DFT results

TaNbN2 in Pmma, +1% uniaxial strain along [010], other dimensions held by LAK => density of states within about 0.2 eV of the Fermi level 0.147 states/eV per atom
Si4GeC3 in #8 by DFT (PBE) => calculated band gap 0.00 eV
Ga3Al3N5P in #8, +1.5% biaxial strain in the (001) plane by MACE-MPA-0 (machine-learned potential) => volume 12.9 Å³ per atom
CsRbSn2Cl6 in P4/mmm by DFT (PBE) => volume 35.5 Å³ per atom
In2B3P5 in #42, at 0.5 GPa by rev-vdW-DF2 => volume 18.8 Å³ per atom
Cs4MnAs2Cl12 in #166, +0.75% uniaxial strain along [1-100] by DFT (PBEsol) => volume 28.7 Å³ per atom
Na6CSe in #187 by DFT-LDA => density of states within about 0.2 eV of the Fermi level 0.179 states/eV per atom
ScGe2SbTe5 in #156, +1.6% uniaxial strain along [1-100] by HSEsol => calculated band gap 0.60 eV
TaMoB4 in #187 by TPSS (remark: doubtful: it includes the strain energy of another functional's geometry) => energy of formation -0.56 eV per atom
BaCaPI in #25 by PET-OMAD-S (machine-learned potential) => volume 44.4 Å³ per atom
HfZr2SiO8 in #25 by DFT (PBE) => volume 11.0 Å³ per atom
AgTlI2 in #123 by MACE-MPA-0 (machine-learned potential) => volume 33.2 Å³ per atom [measured: AgTlI2 (I4/mcm): volume = 33.30 Å³/atom (diffraction)]
ZrTi5C2N2 in C2 by MACE-MPA-0 (machine-learned potential) => shear modulus (Hill average) 96.50 GPa, Young's modulus (Hill average) 249.1 GPa, Poisson's ratio (Hill average) 0.291, longitudinal speed of sound in a polycrystal 7.912 km/s, transverse speed of sound in a polycrystal 4.297 km/s, elastic Debye temperature 620.8 K
Hf3ZrSe5Te3 in Pm, -3% biaxial strain in the (001) plane by DFT-LDA => calculated band gap 0.00 eV
HfZrO4 in P-4m2, +2.4% biaxial strain in the (001) plane by r2SCAN meta-GGA => volume 11.6 Å³ per atom
Mg2Cd2Zn3O7 in #160 by SevenNet-0+D3(BJ) (machine-learned potential) => energy of formation -1.67 eV per atom
GaAl4Sb5 in #44 by DFT (PBEsol) => mean electron mass 0.17 electron masses
Bi3SbSTe5 in P1, +0.75% shear strain between [010] and [100] by r2SCAN+D3(BJ) => energy relative to the unstrained cell 0.143 meV/atom, shear stress 0.189 GPa
Hf2ZrS6 in #148 by SevenNet-0+D3(BJ) (machine-learned potential) => lowest optical phonon at the zone centre (negative if imaginary) 62.22 cm⁻¹
TiNbSi2 in #47, +3% uniaxial strain along [010] by DFT-LDA => volume 14.6 Å³ per atom
defect chalcopyrite mercury selenogallate in #82, -3% biaxial strain in the (110) plane, other dimensions held by DFT (PBEsol) => mean electron mass 0.10 electron masses
Hg2SSe in #8 by PET-MAD-S 1.6 (machine-learned potential) (remark: without LO-TO splitting) => top optical phonon 255 cm⁻¹
CdZnIn4O8 in #216, +1.5% uniaxial strain along [001] by revPBE => calculated smallest direct gap 1.281 eV
Mo4RuCo in #166, at 6 GPa by DFT-LDA => volume 15.3 Å³ per atom
CdCu3S2Se2 in P3m1 by PET-OMAD-S (machine-learned potential) => energy of formation -0.21 eV per atom
BaFeCoAs2 in #119, -1% biaxial strain in the (001) plane by DFT (PBE) => volume 19.7 Å³ per atom
Zn2GeSiN4 in #4, -3% uniaxial strain along [100] by WC => calculated smallest direct gap 2.405 eV
BaSrHfTiO6 in #25 by DFT (PBE) => energy of formation -3.26 eV per atom
SnMgO2 in #8 by PBE+D3(BJ) => calculated band gap 2.39 eV
MnCo2 in #164, +1% uniaxial strain along [1-100] by DFT (PBEsol) => volume 10.1 Å³ per atom
Ag in Fm-3m by DFT-LDA => volume 16.3 Å³ per atom [measured: volume = 17.05 Å³/atom (293 K, diffraction)]
Pb2Sn2S3Se in #160, +5.4% shear strain between [0001] and [1-100] by DFT (PBE) => hole mass (harmonic mean over directions) 0.309 m_e, energy relative to the unstrained cell 6.588 meV/atom, shear stress 1.487 GPa